DFT results

Ru3ZnSi2 (space group P4/mmm), at 9 GPa | MS-PBEl | density of electronic states g(E) within roughly 0.2 eV on either side of the Fermi level: 0.586 states/eV per atom
BaAg2 (space group Cmmm) | PET-MAD-S 1.6 (machine-learned potential) | Debye temperature from elastic constants: 168.9 K
orthorhombic BiY4Te3 (space group Fmmm) | LDA | computed E_g: 0.0 eV
monoclinic C28H22O2S4 (space group P21/c), at 1 GPa | r2SCAN+rVV10 | hole effective mass (harmonic mean over directions): 1.344 m_e
monoclinic HgAu2SiSSe3 (space group Cm) | r2SCAN+D3(BJ) | hole effective mass (harmonic mean over directions): 0.493 m_e
Ca2LuSbO6 (space group C2/m) | PBE0 | computed direct band gap: 6.317 eV | median optical excitation energy: 11.60 eV
tetragonal In5CoFe4 (space group P4/mmm) | PBEsol (remark: doubtful) | magnetic moment per atom: 0.7 Bohr magnetons per atom
orthorhombic Al6Co5 (space group Immm), +1.6% uniaxial strain along [100], other dimensions held | r2SCAN | mean NN distance: 2.429 Å | min. Al–1NN distance: 2.426 Å | largest Al–ligand distance in the first coordination shell: 2.919 Å
hexagonal Al3Ga2PdZn3 (space group P-62m) | PBEsol | theoretical density: 6.153 g cm⁻³ | mean NN distance: 2.599 Å | a-axis lattice constant: 7.147 Å | lattice parameter c: 3.191 Å | ⟨d_NN⟩ (Zn site, 11-fold coordination): 2.832 Å
orthorhombic FeMgLiO3 (space group Imm2), +1.5% uniaxial strain along [001], other dimensions held | PBEsol (remark: doubtful: it relaxed to a cell whose proportions differ from the given one's by over 8%) | electron band mass: 2.81 m_e
monoclinic In2Ge2O7 (space group C2/m), at 9 GPa | HSE06 | atomic volume: 12 Å³ per atom [measured: In2Ge2O7 (C2/m) at ambient pressure: volume 12.54 Å³/atom (diffraction)]
trigonal MoW2Se4Te2 (space group P3m1), -0.75% biaxial strain in the (0001) plane | PBEsol+DMFT | largest screened d-shell local moment in the paramagnetic phase: 0.000 μ_B | max. instantaneous d moment: 1.754 μ_B
orthorhombic TaHf3SiGe (space group Aem2) | TPSS (remark: doubtful: it includes the strain energy of another functional's geometry) | energy per atom referenced to the C2 atomic arrangement: -2.888 meV/atom
Pt2Te2Se3S5 (space group P1) | rVV10 | atomic volume: 24 Å³ per atom
tetragonal RuBaO4 (space group I41/amd) | r2SCAN (remark: doubtful) | hole effective mass (harmonic mean over directions): 4.510 m_e
trigonal ZnCoBa2O2S2 (space group P3m1), +3.6% biaxial strain in the (0001) plane, other dimensions held | HSEsol | largest single-site spin moment (m_max): 2.607 μ_B